* CdGaON (Pca2₁): r2SCAN+rVV10 volume per atom 13.3 A^3/atom
* iridium germanide (Ir₂Ge₃) (P6₃/mmc): r2SCAN volume per atom 16.8 A^3/atom
* scandium arsenide (P6₃/mmc), nonmagnetic calculation: r2SCAN volume per atom 21.1 A^3/atom [lab value: ScAs (Fm-3m): volume = 20.39 Å³/atom (diffraction)]
* Ta-Zn-Ga compound Ta₂ZnGa₅ (P4̄m2): r2SCAN volume per atom 15.5 A^3/atom
* cubic scandium oxide, nonmagnetic calculation: r2SCAN+rVV10 volume per atom 11.8 A^3/atom [lab value: Sc2O3 (Ia-3): volume = 11.96 Å³/atom (diffraction)]
* NiGeTeO6 (P42nm): r2SCAN+U volume per atom 10.3 A^3/atom
* Zr-Tc-Al compound Zr₂TcAl (P4/mmm): r2SCAN volume per atom 18.5 A^3/atom
* rock salt barium telluride: r2SCAN volume per atom 44.1 A^3/atom [lab value: volume = 42.62 Å³/atom (diffraction)]
* ZrCu5B2 (Immm): r2SCAN volume per atom 11.3 A^3/atom
* Hf₇SiO₁₆ (Pc): r2SCAN volume per atom 11.3 A^3/atom
* Y12Sn5S28 (P1): r2SCAN+rVV10 volume per atom 22.2 A^3/atom
* Sr₆La₂Al₅Ta₃O₂₄ (R3̄m): HSE06 volume per atom 11.6 A^3/atom